{"compound": "CrB-type MoB", "system": "(001) biaxial strain, ε = -1.6%", "method": "DFT (r2SCAN)", "longest B–X distance (X = first-shell neighbor) [Å]": 1.857, "strain component in the direction normal to (001) [%]": 1.175}
{"compound": "cubic CaGeO3 perovskite", "method": "MVS", "calculated smallest direct gap [eV]": 3.531}
{"compound": "Be1 Hg2 Mg1 Te4", "space_group": "P-4m2", "method": "DFT (PBEsol)", "single-crystal elastic constant C13 [GPa]": 37.30, "single-crystal elastic constant C33 [GPa]": 60.27, "single-crystal elastic constant C44 [GPa]": 19.60, "polycrystalline Poisson's ratio ν (Hill average)": 0.341, "longitudinal wave velocity of the polycrystalline aggregate [km s⁻¹]": 3.191, "speed of sound (shear waves, polycrystal) [km s⁻¹]": 1.569}
{"compound": "tetragonal double perovskite Ba2YTaO6", "method": "SCAN+rVV10", "V/N [Å³ per atom]": 15}
{"compound": "Nb3 Rh1", "space_group": "P4/mmm", "method": "PET-OMAD-S (machine-learned potential)", "enthalpy of formation [eV atom⁻¹]": -0.2}
{"compound": "Br6 Sn1 Zn1", "space_group": "R-3", "method": "DFT (PBEsol)", "Debye characteristic temperature from elastic data [K]": 184.2}
{"compound": "Al1 Cd4 In1 Si2 Sr2", "space_group": "C2", "system": "under 1 GPa pressure", "method": "DFT (PBEsol)", "remark": "without LO-TO splitting", "highest-frequency Γ mode without LO–TO splitting [cm⁻¹]": 328}
{"compound": "As1 Au1", "space_group": "P4/nmm", "system": "constrained to the InAs lattice", "method": "rVV10", "calculated band gap [eV]": 0.0}
{"compound": "Cu3 N1", "space_group": "Pm-3m", "system": "(001) biaxial strain, ε = +1.5%", "method": "LAK", "V/N [Å³ per atom]": 15, "experiment": "unstrained Cu3 N1 (Pm-3m): volume 13.87 Å³/atom (diffraction)"}
{"compound": "Cl1 F1", "space_group": "P2_1/c", "system": "under 6 GPa pressure", "method": "HSE06+D3", "longest Cl–X distance (X = first-shell neighbor) [Å]": 1.626, "(V − V0)/V0 [%]": -28.43}
{"compound": "Ag2 Cu1 Pt1", "space_group": "Cmmm", "method": "DFT (PBEsol)", "density of states within about 0.2 eV of the Fermi energy [states/eV per atom]": 0.337, "average Fermi velocity [10⁵ m/s]": 7.915, "Voigt–Reuss–Hill shear modulus [GPa]": 49.92, "Young's modulus E in the Hill approximation [GPa]": 136.1, "Drude plasma energy ħω_p averaged over directions [eV]": 6.545, "directionally averaged resistivity–mean free path product [10⁻¹⁶ Ω m²]": 10.21}
{"compound": "Pd1 Y1", "space_group": "Cmcm", "system": "uniaxial strain ε = -1.2% along [010]", "method": "DFT (PBEsol)", "remark": "without LO-TO splitting", "highest-frequency Γ mode without LO–TO splitting [cm⁻¹]": 178}
{"compound": "Be1 Se2 Zn1", "space_group": "P3m1", "system": "uniaxial strain ε = -1.5% along [0001]", "method": "RS-DDH", "calculated band gap [eV]": 3.5}
{"compound": "Sr2RuH6", "space_group": "Fm-3m", "system": "+1% biaxial strain in the (001) plane", "method": "DFT (PBEsol)", "lowest optical phonon frequency at Γ (imaginary shown as negative) [cm⁻¹]": 130.5, "average electronic part of the relative permittivity": 4.440, "direction-averaged n(0)": 2.107, "birefringence n∥ − n⊥ relative to the optic axis": -0.003}
{"compound": "Mg3 Se4 Sn1", "space_group": "I-42m", "method": "rMS-RPBEl", "V/N [Å³ per atom]": 30}
{"compound": "O2 Si1", "space_group": "C222_1", "method": "hybrid DFT (HSE06)", "calculated band gap [eV]": 7.5, "experiment": "O2 Si1 (amorphous, fused silica): band gap 8.9 eV"}
{"compound": "Al2 In1 N1 P2", "space_group": "I-4m2", "system": "uniaxial strain ε = -4.5% along [001]", "method": "DFT (r2SCAN)", "E_strain [meV per atom]": 8.147, "uniaxial tensile stress (negative in compression) [GPa]": -3.098}
{"compound": "Ge1 Hg1 S2", "space_group": "P-3m1", "method": "DFT (PBEsol)", "V/N [Å³ per atom]": 22}
{"compound": "TaPd2Zn", "space_group": "P4/mmm", "method": "DFT (r2SCAN)", "calculated band gap [eV]": 0.0}
{"compound": "Nb1 O10 P2 Sb1", "space_group": "P4mm", "method": "DFT (r2SCAN)", "enthalpy of formation [eV atom⁻¹]": -2.3}
{"compound": "Ni1 Ti3", "space_group": "P4/mmm", "method": "MACE-MPA-0 (machine-learned potential)", "lowest optical phonon frequency at Γ (imaginary shown as negative) [cm⁻¹]": 146.2}
{"compound": "K4 Nb1 O12 Ta3", "space_group": "Im-3m", "method": "vdW-DF2", "calculated smallest direct gap [eV]": 1.973}
{"compound": "La2InSi2", "space_group": "Immm", "method": "PET-MAD-S 1.6 (machine-learned potential)", "lowest optical phonon frequency at Γ (imaginary shown as negative) [cm⁻¹]": 87.73}
{"compound": "Al3 Ga1 N5 Y1", "space_group": "Imm2", "method": "DFT (r2SCAN)", "electron band mass [m0]": 0.36}